compound  symmetry  case  functional  result  experiment
orthorhombic indium monosulfide  -  [100], [001] shear strain component = +1.5%  HSE06@PBE  computed smallest direct gap 2.284 eV  unstrained InS (orthorhombic, Pnnm): smallest direct gap = 2.58 eV (single crystal, 10 K, optical absorption)
Si2CO6  C2  under uniaxial strain of +1.2% in the [010] direction  HSE06@PBE  computed smallest direct gap 8.571 eV  -
EuIr4P4  P42/nmc  -  PBE+U  lattice constant a 6.166 Å; lattice constant c 7.648 Å  -
Nb2Se5  I4/mmm  at 2 gigapascals  PBE  volume 38 Å³ per atom  -
Bi2Te2S  -  sheet, +2% biaxial strain in its plane  PBEsol  ionization potential 5.5 eV  -
ordered KTa0.5Nb0.5O3  Fm-3m  -  r2SCAN  bulk modulus 202 GPa  -
WTaCSi  R3m  -  PBEsol  density of states within about 0.2 eV of the Fermi level 0.723 states/eV per atom; mean Fermi velocity 4.165 10⁵ m/s  -
L10 titanium aluminide  -  -  PBEsol  volume 16 Å³ per atom  -
scandium tantalate  P21  under uniaxial strain of +1% in the [100] direction  PBE  lattice constant a 5.109 Å; lattice constant b 5.080 Å; lattice constant c 5.271 Å; density 7.148 g/cm³; mean distance to the nearest neighbour 2.028 Å; shortest distance from O to its first shell of neighbours 1.962 Å  -
titanium nitride  -  -  PBE  density of states within about 0.2 eV of the Fermi level 0.427 states/eV per atom; mean Fermi velocity 6.993 10⁵ m/s  -
ordered ZnS0.6Se0.4  R3m  under uniaxial strain of +1% in the [1-100] direction  Stillinger-Weber (force field)  energy relative to the unstrained cell 0.553 meV/atom; uniaxial stress, positive in tension 0.854 GPa  -
GeC3O8  C2  under uniaxial strain of +1% in the [100] direction  HSEsol  computed band gap 6.4 eV  -